{"formula": "C2H7N3O2", "sg": "P-1", "xc": "PET-OMAD-S+D3(BJ) (machine-learned potential)", "average volume per atom [Å³/atom]": 7.6, "experiment": "volume 7.98 Å³/atom (293 K, diffraction)"}
{"formula": "TaGe", "sg": "Fm-3m, cubic", "xc": "PET-OMAD-S (machine-learned potential)", "average volume per atom [Å³/atom]": 17.5}
{"formula": "ScLaMgO4", "sg": "Aem2, orthorhombic", "xc": "PBEsol", "average volume per atom [Å³/atom]": 12.5}
{"formula": "AlZn5Ag4", "sg": "P4/mmm, tetragonal", "xc": "PBEsol", "average volume per atom [Å³/atom]": 15.2}
{"formula": "BiCdI", "sg": "P21/m, monoclinic", "xc": "r2SCAN+D3(BJ)", "average volume per atom [Å³/atom]": 36.0}
{"formula": "BiScO4", "sg": "Cmmm, orthorhombic", "case": "+0.5% biaxial strain in the (010) plane", "xc": "PBEsol", "average volume per atom [Å³/atom]": 13.0}
{"formula": "AlZn3La", "sg": "I4mm, tetragonal", "case": "-0.8% uniaxial strain along [110]", "xc": "WC", "average volume per atom [Å³/atom]": 19.0}
{"formula": "Ge3Si", "sg": "P21/m", "case": "-1% biaxial strain in the (001) plane", "xc": "GFN1-xTB (tight binding)", "average volume per atom [Å³/atom]": 23.4}
{"formula": "Sn2CuO3", "sg": "P4mm, tetragonal", "xc": "rev-vdW-DF2", "average volume per atom [Å³/atom]": 16.3}
{"formula": "AlTiS3", "sg": "Pnma, orthorhombic", "xc": "PBEsol", "average volume per atom [Å³/atom]": 16.6}
{"formula": "NaLiSc2S4", "sg": "P3m1", "case": "-4.5% biaxial strain in the (0001) plane", "xc": "PET-OMAD-S (machine-learned potential)", "average volume per atom [Å³/atom]": 17.5}
{"formula": "Cr8Al", "sg": "I4/mmm", "xc": "r²SCAN", "average volume per atom [Å³/atom]": 11.5}
{"formula": "In2Ni3Co3", "sg": "R3m, rhombohedral", "xc": "r²SCAN", "average volume per atom [Å³/atom]": 13.1}
{"formula": "InPd6", "sg": "R-3, rhombohedral", "xc": "GFN1-xTB (tight binding)", "average volume per atom [Å³/atom]": 16.1}
{"formula": "ZnCuP2O7", "sg": "C2/c, monoclinic", "xc": "r²SCAN", "average volume per atom [Å³/atom]": 10.8}
{"formula": "In3Sc2Ce", "sg": "P4/mmm, tetragonal", "xc": "PET-OMat-S (machine-learned potential)", "average volume per atom [Å³/atom]": 24.1}
{"formula": "BaCu2SiTe4", "sg": "I222", "xc": "r²SCAN", "average volume per atom [Å³/atom]": 31.6}
{"formula": "CuRuMg2", "sg": "P4/mmm, tetragonal", "case": "+2% biaxial strain in the (110) plane", "xc": "PBEsol", "average volume per atom [Å³/atom]": 15.1}
{"formula": "YTaN2O", "sg": "Pmc21", "xc": "MACE-MPA-0 (machine-learned potential)", "average volume per atom [Å³/atom]": 13.2}
{"formula": "NiCu5", "sg": "Cmmm", "xc": "PET-OMAD-S (machine-learned potential)", "average volume per atom [Å³/atom]": 11.1}
{"formula": "ordered Zr0.8Ti0.2Mg", "sg": "P4/mmm, tetragonal", "xc": "PET-OMAD-S (machine-learned potential)", "average volume per atom [Å³/atom]": 20.6}
{"formula": "ZnWO4 (zinc tungstate)", "sg": "P2/c, monoclinic", "case": "-1% uniaxial strain along [001]", "xc": "SevenNet-0 (machine-learned potential)", "average volume per atom [Å³/atom]": 11.5, "experiment": "unstrained ZnWO4 (P2/c): volume 11.03 Å³/atom (diffraction)"}
{"formula": "In2Pd2AgNi", "sg": "P3m1, trigonal", "xc": "PET-OMat-S (machine-learned potential)", "average volume per atom [Å³/atom]": 16.7}
{"formula": "Cr2C (dichromium carbide)", "sg": "Fddd, orthorhombic", "case": "-1.5% biaxial strain in the (001) plane", "xc": "r²SCAN", "average volume per atom [Å³/atom]": 8.6}